Calculated properties

a fit to the RPA's screening (on r2SCAN's bands) predicts that BaBPO5 [P3221] has a reciprocal screening length of 1.43 Å⁻¹.
r2SCAN predicts that the Ca₈W₇TeO₃₂(001) surface [P4̄] has a surface energy γ of 0.6 J m-2.
r2SCAN predicts that ScMoO3 [Pnma] has a mass density of 5.65 g/cm3, an energy relative to the most stable decomposition products of 172 meV atom⁻¹ and an atomisation energy per atom of 6.33 eV/atom.
HSE06 with spin-orbit coupling where it matters, averaged at 300 K, over all directions predicts that ZnHfN₂ [P3m1] (carriers: holes) has a HSE06 mean hole effective mass mh* of 0.59 m_e.
HSE06 predicts that YB3C3 [P6322] has a mass density of 3.28 g/cm3.
HSE06 gives hübnerite (manganese(II) tungstate) a calculated minimum direct band gap of 3.63 eV, a mass density of 7.23 g/cm3 and an energy relative to the most stable decomposition products of -82 meV atom⁻¹. In experiments on MnWO4 (P2/c), the density is 7.228 g/cm³ (wolframite, 298 K, X-ray diffraction).
r2SCAN predicts that Li₂Y₁₄SnSi₁₅ [Pmm2] (no spin) has a formation energy from the elements of -0.8 eV/atom.
r2SCAN predicts that NiIr₃Pt₃Au₃ [R3̄m] has a volume per atom of 15 Å^3/atom.
HSE06+D3 gives Cu₃AsO₄ [I4̄2m] a calculated minimum direct band gap of 0.70 eV, a calculated band gap including spin-orbit coupling of 0.52 eV, a mass density of 5.78 g/cm3 and an energy relative to the most stable decomposition products of 150 meV atom⁻¹.
r2SCAN+rVV10 gives SnV2Br6 [P312] a modulus of elasticity in shear of 7 GPa and a Young modulus of 19 GPa.
r2SCAN predicts that the Ti₂OsIr₂Ge₂(011̄5) surface [R3m] (remark: may be polar) has a surface energy γ of 2.1 J m-2.
r2SCAN gives Sc₄Ir₃Hg₂ [Cmmm] a volume per atom of 19 Å^3/atom.
PBEsol gives double perovskite lanthanum magnesium titanate a calculated minimum direct band gap of 3.26 eV.
r2SCAN+U predicts that La₂WO₆ [P6̄2c] has a volume per atom of 15 Å^3/atom. In the lab, La2WO6 (Pmn21) shows a volume of 15.04 Å³/atom (298 K, diffraction).
r2SCAN predicts that Ni₃Pt₈Be [P3̄m1] has a magnetic moment of 0.0 μB/atom.
r2SCAN predicts that the (110) surface of WNiPd [Pmmn] (no spin) has a workfunction of 5.0 eV.